Formula; Space group; System; Theory; Volume per atom [Å³ per atom]; expt.
antifluorite K₂S; -; -; DFT-PBE; 34.7; volume = 33.65 Å³/atom (diffraction)
V₄CN₃; Pm-3m, no. 221; -; DFT-PBEsol; 8.5; -
SnHfS₂Se₂; P3m1, no. 156; -; DFT (LDA); 22.9; -
Pt₃ZrSi₄; Pm, no. 6; under biaxial strain of -3% in the (001) plane; SevenNet-l3i5 (machine-learned potential); 16.0; -
Co₅EuAs₃; Cmcm, no. 63; -; PBE+U; 14.7; -
Co₆NiMn; P4/mmm, no. 123; -; MEAM (force field); 11.1; -
Th2S3-type Ti₂O₃; -; under biaxial strain of +2% in the (001) plane; GFN1-xTB (tight binding); 9.0; unstrained Ti2O3 (R-3c): volume = 10.53 Å³/atom (diffraction)
Fe₂TaW; Fm-3m, no. 225; -; EAM (force field); 13.7; -
trigonal Te; -; under uniaxial strain of -0.8% in the [11-20] direction; WC; 31.7; unstrained Te (P3121): volume = 33.94 Å³/atom (diffraction)
ordered Cd₀.₅Zn₀.₅SnO₂; P4/nmm, no. 129; -; PBE+D3(BJ); 15.5; -
DyOCl; Cmme; -; DFT-PBE; 17.3; -
beta-GeTe; -; -; DFT-PBEsol; 25.8; volume = 27.27 Å³/atom (diffraction)